orthorhombic chromium monoboride (applied [001]–[100] shear of +1.5%) was studied in PBEsol, where its calculated E_gap equals 0.00 eV. In the lab, unstrained CrB (orthorhombic, Bf type, Cmcm) shows a band gap of 0 eV (metallic, no gap).
Within HSE06, MgCdTe2 (Amm2) is found to have a K_0 of 21 GPa.
tiemannite (mercury(II) selenide) (applied [110]–[001] shear of +2.4%) was studied in MS0, where its E_strained − E_unstrained equals 1.211 meV/atom and its τ_shear equals 0.560 GPa.
Within r2SCAN, Al8NbTi3 (Cm) (+2% [010] uniaxial strain, lateral dimensions fixed) is found to have a density of states within about 0.4 eV of the Fermi energy of 0.411 states/eV per atom, an E_strained − E_unstrained of 3.784 meV/atom and a uniaxial stress (tension positive) of 4.076 GPa.
VTi3S3Se5 (P3m1) (+3% [1-100] uniaxial strain, lateral dimensions fixed) was studied in rev-vdW-DF2, where its density of states within about 0.4 eV of the Fermi energy equals 0.529 states/eV per atom, its DOS spin polarization near E_F equals -8.82 %, its largest local spin magnetic moment μ_spin equals 0.732 μ_B, its E_strained − E_unstrained equals 7.167 meV/atom and its uniaxial stress (tension positive) equals 3.785 GPa.
Within HSE06, Ga2Cu3Pt3 (Pmmm) is found to have a calculated E_gap of 0.00 eV.
Within PBEsol, Co2Na5S4Br (I4mm) (remark: doubtful) is found to have an average electron effective mass of 2.32 m₀.
calcium ferrite-type CaAl2O4 (Pnma) (pressure: 12 GPa) was studied in PBEsol, where its volume per atom equals 8.9 Å³ per atom. Experimentally, CaAl2O4 (P21/c) at ambient pressure has a volume of 12.73 Å³/atom (diffraction).
Within WC, LaCuGe (P-6m2) (-0.75% biaxial strain in the (0001) plane) is found to have a volume per atom of 21.1 Å³ per atom.
Within r2SCAN, Bi4Ga4CdSe (R3m) (pressure: 2 GPa) is found to have a calculated E_gap of 0.00 eV.
BAl6As6Sb (R3m) (constrained to the BAl6P6Sb lattice) was studied in r2SCAN, where its mean nearest-neighbor separation equals 2.325 Å and its average first-shell bond length around the As site equals 2.343 Å.
rhenium(VI) chloride (P-31m) (-1% biaxial strain parallel to (0001)) was studied in rev-vdW-DF2, where its net magnetization equals 0.14 μB per atom.
CuReO4 (I41cd) was studied in HSE06, where its elastic stiffness coefficient c33 equals 56.42 GPa, its elastic stiffness coefficient c44 equals 12.23 GPa, its ν_VRH equals 0.361, its polycrystalline longitudinal sound velocity equals 3.004 km s⁻¹, its shear sound speed (polycrystalline) equals 1.401 km s⁻¹ and its Debye temperature from elastic wave velocities equals 186.6 K.
Pd3Ir4V (I4/mmm) was studied in WC+SOC, where its density of states within about 0.2 eV of the Fermi energy equals 0.934 states/eV per atom.
InSbS2 (C2/m) was studied in PET-MAD-S 1.6 (machine-learned potential), where its G_H equals 15.34 GPa, its Young's modulus (Voigt–Reuss–Hill average) equals 40.22 GPa, its ν_VRH equals 0.311, its polycrystalline longitudinal sound velocity equals 3.469 km s⁻¹, its shear sound speed (polycrystalline) equals 1.817 km s⁻¹ and its Debye temperature from elastic wave velocities equals 202.0 K.
Within SCAN+rVV10, Be2SeS (P-4m2) is found to have a volume per atom of 15.6 Å³ per atom.
CuPt4Ni4 (I4/mmm) ((110) biaxial strain, ε_∥ = +3%, ε_⊥ = 0) was studied in PBEsol, where its net magnetization equals 0.44 μB per atom.
Within r²SCAN+rVV10, Zn2PbSrO2S2 (P3m1) (uniaxial [11-20] strain of +1.2%) is found to have an avg. transverse strain ε_T of -0.402 %.
Within DD-r²SCANH, Mg2Nb2O7 (C2/m) is found to have an onset energy of strong light absorption (abs. coeff. 10/μm) of 6.736 eV, a power reflection coefficient at 589 nm of 8.571 %, a n at 589 nm of 1.828, an imaginary refractive index (589 nm) of 0.000, a n at 193 nm of 2.309 and an imaginary refractive index (193 nm) of 0.013.
Within HSE06, 36H-carborundum (P3m1) (+0.5% biaxial strain parallel to (0001)) is found to have a calculated minimum direct energy gap of 3.935 eV. Measurements on unstrained SiC (cubic, F-43m) find a smallest direct gap of 6.0 eV (300 K).
Within PET-OMat-S (machine-learned potential), Pb3BaS4 (Cmmm) is found to have a volume per atom of 28.7 Å³ per atom.
Bi3InSTe5 (Cm) was studied in BEEF-vdW, where its harmonic mean of the directional hole effective masses equals 1.048 m₀.
Within HSE06, AuZrMg (P4/nmm) is found to have a volume per atom of 20.3 Å³ per atom.
Within PBEsol, MgPb3Se4 (R-3m) (uniaxial [1-100] strain of +1.5%) is found to have a volume per atom of 26.5 Å³ per atom.